Computed values

MnRu2Ga (R-3m, No. 166), +1.5% (10-10) biaxial strain, out-of-plane dimension fixed by DFT-HSE06 => net spin moment 0.00 μ_B/atom
Ba3HfTiMnO9 (P3m1, No. 156) by DFT-r2SCAN => net spin moment 0.20 μ_B/atom
FeNi3 (P4/mmm, No. 123) by rVV10 (remark: not the ground state) => net spin moment 0.11 μ_B/atom [measured: FeNi3 (Pm-3m): saturation moment per atom = 1.183 μB (magnetic induction)]
CrPt7 (I4/mmm) by revTPSS (remark: doubtful) => net spin moment 0.33 μ_B/atom
Co4Cu (I4/m, No. 87), keeping the Ir4Cu lattice by DFT-r2SCAN => net spin moment 1.57 μ_B/atom
MnCoPd2Ni2 (P2/m, No. 10), -0.75% [010] uniaxial strain by HISS (remark: doubtful: the cell isn't fully relaxed) => net spin moment 1.43 μ_B/atom
Fe13Ga3 (Amm2), at 10 GPa by DFT-r2SCAN => net spin moment 2.05 μ_B/atom
Fe5BGe2 (I4/mcm) by DFT-PBEsol => net spin moment 1.16 μ_B/atom
BaSmFe2O5 (P4/mmm, No. 123) by DFT-r2SCAN => net spin moment 1.58 μ_B/atom
Pd3Co (P63/mmc), -0.75% biaxial strain in the (0001) plane by DFT (LDA) => net spin moment 0.78 μ_B/atom [measured: unstrained Pd3Co (phase not stated): saturation moment per atom = 0.85 μB (extrapolated to 0 K and infinite field, magnetic induction)]
Co4PdPt3 (Cm), +2.25% shear strain between [100] and [010] by DFT-PBEsol => net spin moment 1.12 μ_B/atom
HoInSe2 (R-3m, No. 166) by AM05+U => net spin moment 0.91 μ_B/atom